Computed values

rhombohedral Sn<sub>2</sub>Si<sub>3</sub>C<sub>4</sub>Ge (#160), -0.5% equibiaxial strain in (0001) by DFT (PBEsol) -> strain normal to the (0001) plane 0.189 %
stishovite (SiO<sub>2</sub>), -3.6% [110] uniaxial strain by rSCAN -> calculated band gap 6.31 eV [measured: unstrained SiO2 (P42/mnm): optical gap 8.75 eV (single crystal, 290 K, optical absorption threshold)]
orthorhombic ordered GaP<sub>0.5</sub>As<sub>0.5</sub> (#31), +1% equibiaxial strain in (001) by DFT (PBEsol) (remark: doubtful) -> mean electronic relative permittivity 12.25, long-wavelength refractive index (mean over directions) 3.501
rocksalt ZrC (#225) by DFT (PBE) (remark: without LO-TO splitting) -> highest zone-center phonon frequency 425 cm⁻¹ [measured: zone-centre TO phonon 13 THz (zone-centre optical mode, TO and LO not distinguished)]
Mn2P (P-62m), no spin by AM05 -> density of states within about 0.2 eV of the Fermi level 1.065 states/eV per atom, energy relative to the ferromagnetic start 63.02 meV per Mn atom
rock-salt ZrN (Fm-3m) by DFT (PBE) -> elastic constant C44 117.7 GPa, Poisson's ratio (Hill average) 0.254, longitudinal speed of sound in a polycrystal 7.926 km/s, transverse speed of sound in a polycrystal 4.555 km/s, elastic Debye temperature 656.0 K [measured: C44 138 GPa (295 K, neutron scattering), Poisson's ratio 0.22 (sound velocity), Debye temperature 515 K (calorimetric, heat capacity)]
GaAlO3, sheet by DFT (PBEsol) (remark: doubtful) -> electron affinity 6.96 eV
Al4Se3S (P3m1), +2.4% biaxial strain in the (0001) plane by r2SCAN+rVV10 -> mean electron effective mass 0.46 electron masses
MgCdS2 (R-3m), -1.5% biaxial strain in the (0001) plane by PET-OMat-S (machine-learned potential) -> energy relative to the unstrained cell 3.753 meV/atom, mean in-plane stress, positive in tension -2.097 GPa
tetragonal BaAl<sub>2</sub>HfO<sub>6</sub> (#123) by DFT (PBEsol) -> volume 10.3 Å³ per atom
GeF2 (Pnma) by PBE+D3(BJ) -> lattice constant a 8.424 Å, lattice constant b 5.349 Å, lattice constant c 4.360 Å, density 3.740 g/cm³, mean distance to the nearest neighbour 1.903 Å, shortest distance from Ge to its first shell of neighbours 1.855 Å [measured: GeF2 (orthorhombic, P212121): density 3.64 g/cm³ (298 K)]
SnO2 (P42/nmc) by GW (G0W0 from PBE) -> calculated band gap 1.41 eV [measured: SnO2 (rutile, P42/mnm): band gap 3.7 eV]
YAg (Pm-3m) by PET-OMat-S (machine-learned potential) -> longitudinal speed of sound in a polycrystal 3.872 km/s, transverse speed of sound in a polycrystal 2.035 km/s, elastic Debye temperature 234.2 K
monoclinic InGa<sub>4</sub>AlN<sub>6</sub> (#8) by PET-OMat-S (machine-learned potential) -> lowest optical phonon at the zone centre (negative if imaginary) 104.1 cm⁻¹
tetragonal ordered In<sub>0.5</sub>Al<sub>0.5</sub>N (#115) by revTPSS -> calculated smallest direct gap 1.045 eV [measured: In0.5Al0.5N (alloy, wurtzite, P63mc): optical gap 2.56 eV (film, sputtered on sapphire, degenerate n-type 10^20-10^21 cm-3, Burstein-Moss shifted)]
rhombohedral In<sub>2</sub>Al<sub>3</sub>P<sub>2</sub>As<sub>3</sub> (#160) by r2SCAN meta-GGA -> calculated smallest direct gap 1.251 eV
monoclinic In<sub>5</sub>GaAs<sub>6</sub> (#8) by AM05 -> volume 27.8 Å³ per atom
tetragonal AuSn<sub>2</sub> (#139) by RPBE -> formation energy -0.01 eV per atom [measured: AuSn2 (ε, Pbca): formation enthalpy -42.43 kJ/mol (273 K)]
B2 PtZr by EAM (force field) -> bulk modulus 151 GPa
orthorhombic ordered Sn<sub>0.125</sub>Ge<sub>0.875</sub> (#38), +2% [100] uniaxial strain by DFT (PBEsol) -> volume 24.6 Å³ per atom
NbFe6Sn6 (P6/mmm) by SevenNet-0 (machine-learned potential) -> formation energy -0.01 eV per atom
rhombohedral ordered Mg<sub>0.5</sub>Zn<sub>0.5</sub>Se (#160), -0.75% equibiaxial strain in (0001) by DFT-LDA -> lowest optical phonon at the zone centre (negative if imaginary) 49.73 cm⁻¹
orthorhombic GdAu<sub>3</sub>In<sub>3</sub> (#59) by PBE+U -> net magnetic moment 0.00 μB per atom
rhombohedral In<sub>4</sub>PAsSb<sub>2</sub> (#160) by DFT (PBE) (remark: doubtful: it includes the strain energy of another functional's geometry) -> formation energy -0.12 eV per atom